Within rev-vdW-DF2, Al3B5N8 (space group Amm2) (at 2 GPa) is found to have a calculated lowest direct bandgap of 2.589 eV.
rhombohedral Br3Cl3Cs2Ti (space group R3m) (at 3 GPa) was studied in PBE, where its calculated lowest direct bandgap equals 1.563 eV.
A freestanding sheet of ordered Mg0.5Zn0.5Cl2 was studied in PW91 (remark: doubtful: it includes the strain energy of another functional's geometry), where its E_f equals -1.55 eV per atom.
Within r²SCAN, rhombohedral ordered InP0.5Sb0.5 (space group R3m) (+1.5% shear strain between [1-100] and [11-20]) is found to have an energy relative to the unstrained structure of 0.454 meV atom⁻¹ and a shear stress of 0.370 GPa.
Within LDA, ZB InP (-4.5% biaxial strain in the (001) plane) is found to have a lowest Γ-point phonon frequency excluding acoustic modes (imaginary reported as negative) of 316.3 cm^-1.
When CeP (Fm-3m) is measured, the ordered moment is 0.8 μB (for Ce). cubic CeP (space group Fm-3m) was studied in PBE+D3, where its largest on-site spin moment equals 0.395 μB.
Within PBEsol, rhombohedral CdS2Sn (space group R-3m) is found to have an elastic tensor component C33 of 94.68 GPa, an elastic tensor component C44 of 31.58 GPa, a νH of 0.330, a longitudinal acoustic velocity (polycrystalline average) of 4.412 km/s, a transverse wave speed cT in a polycrystalline solid of 2.225 km/s and a θD from the mean sound velocity of 265.9 K.
tetragonal Cl2Cu2O4Zn3 (space group I4/mmm) was studied in SevenNet-l3i5 (machine-learned potential) (remark: doubtful: it includes the strain energy of another functional's geometry), where its E_f equals -0.64 eV per atom.
Within GFN1-xTB (tight binding), Al2Ga2P2AsSb (space group Cm) (-1.5% biaxial strain in the (100) plane, other dimensions held) is found to have an energy relative to the unstrained structure of 5.491 meV atom⁻¹ and an average of the two in-plane principal stresses (tension taken as positive) of -2.627 GPa.
Within LDA, cubic BSb is found to have a ρ of 6.302 g/cm3, an average nearest-neighbor distance of 2.247 angstrom, a cell length a of 5.189 angstrom and a mean distance between the antimony site and the 4 closest atoms of 2.247 angstrom.
tetragonal CuLa2O6Ti (space group P4/mmm) (at 6 GPa) was studied in PBE+U, where its density of states within about 0.2 eV of the Fermi energy equals 0.117 states/eV per atom.
Within r²SCAN, Sn2Si4C3Ge3 (space group P3m1) (-0.8% uniaxial strain along [1-100]) is found to have a density of states within about 0.4 eV of the Fermi energy of 0.155 states/eV per atom.
Within Stillinger-Weber (force field), trigonal CdHgSe3Zn (space group P3m1) is found to have an isotropic shear modulus μ (Hill approximation) of 24.68 GPa, a VRH Young's modulus of 64.72 GPa, an elastic tensor component C11 of 99.94 GPa, an elastic tensor component C12 of 42.69 GPa, an elastic tensor component C13 of 35.42 GPa and an elastic tensor component C33 of 88.41 GPa.
WVO4 (space group Cmmm) (-1% biaxial strain in the (010) plane) was studied in MACE-MPA-0 (machine-learned potential) (remark: doubtful: it relaxed to a cell whose proportions differ from the given one's by over 8%), where its cell volume per atom equals 11.4 Å³ per atom.
rhombohedral GeS2Sc2Te2 (space group R3m) was studied in rev-vdW-DF2, where its density of states within about 0.2 eV of the Fermi energy equals 0.855 states/eV per atom.
Within MACE-MPA-0 (machine-learned potential), rhombohedral FeO6ScTi2 (space group R3) (remark: without LO-TO splitting) is found to have a maximum zone-center phonon frequency (no LO-TO splitting) of 521 cm^-1.
orthorhombic ordered Ge0.25Si0.75O2 (space group Pmmm) was studied in PBEsol+D3(BJ) (remark: doubtful: it includes the strain energy of another functional's geometry), where its E − E(Immm ordering) equals 8.004 meV atom⁻¹.
Ga4SeS3 (space group P3m1) was studied in r²SCAN+D3(BJ), where its calculated E_gap equals 1.79 eV.
Measurements on BaCuF4 (Cmc21) find a volume of 14.46 Å³/atom (diffraction). Within MACE-MPA-0 (machine-learned potential), orthorhombic BaCuF4 (space group Cmc2_1) is found to have a cell volume per atom of 15.4 Å³ per atom.
Within LDA, monoclinic LaNb2O8Y (space group C2) is found to have an E_f of -3.49 eV per atom.
As measured, unstrained OSn (litharge type (B10), P4/nmm) has a = 3.796 Å. As measured, unstrained OSn (tetragonal, P4/nmm) has a density of 6.446 g/cm³. Within PBE+D3(BJ), tetragonal OSn (-1.5% biaxial strain in the (001) plane) is found to have a cell length a of 3.779 angstrom, a c of 4.804 angstrom, a ρ of 6.519 g/cm3, an average nearest-neighbor distance of 2.227 angstrom, a shortest O–X distance (X in the first shell) of 2.227 angstrom and a maximum first-shell bond length around oxygen of 2.227 angstrom.
orthorhombic BiK2NbO6 (space group Pmm2) was studied in r²SCAN, where its E_f equals -2.02 eV per atom.
Measurements on unstrained PbS (cubic, Fm-3m) find a density of 7.5 g/cm³. galena (PbS) (space group Fm-3m) (+1% biaxial strain in the (001) plane) was studied in PBE, where its ρ equals 7.200 g/cm3, its average nearest-neighbor distance equals 2.996 angstrom, its shortest S–X distance (X in the first shell) equals 2.996 angstrom, its maximum first-shell bond length around sulfur equals 3.034 angstrom and its lattice strain Δd/d0 of the (001) planes equals -0.262 %.
Within PBE+U, Tl3CrO3 (space group I-43m) is found to have an E_f of -1.05 eV per atom.
La2MnCoPb2 (space group P-4m2) was studied in MACE-MPA-0 (machine-learned potential), where its cell volume per atom equals 26.7 Å³ per atom.
orthorhombic Ge2PdPt (space group Pmm2) (on the lattice of PdNiGe2) was studied in PBE, where its density of states at the Fermi level equals 0.147 states/eV per atom.
Within PBE+D3(BJ), trigonal ordered VTiS3.5Se0.5 (space group P3m1) is found to have a calculated E_gap of 0.00 eV.
Within rigid-ion Morse (force field), BaSr2Ti3O9 (space group Cmmm) (-1% biaxial strain in the (001) plane) is found to have an energy relative to the unstrained structure of 1.894 meV atom⁻¹ and an average of the two in-plane principal stresses (tension taken as positive) of -2.513 GPa.
rhombohedral CaNb2O6 (space group R3) was studied in PBEsol, where its calculated lowest direct bandgap equals 3.144 eV.
orthorhombic PdPt3Si4 (space group Amm2) (+2% uniaxial strain along [010]) was studied in PBEsol, where its maximum first-shell bond length around palladium equals 2.552 angstrom and its mean transverse strain ε_trans equals -0.754 %.
Within PBE+D3(BJ), tetragonal AlPS4 (space group P-42c) (+3% biaxial strain in the (001) plane) is found to have a lattice strain Δd/d0 of the (001) planes of -4.075 %.
In the lab, CrN (Fm-3m) shows a volume of 8.92 Å³/atom (diffraction). Within PET-OMat-S (machine-learned potential), rock-salt CrN (space group Fm-3m) (remark: not the ground state) is found to have a cell volume per atom of 8.8 Å³ per atom.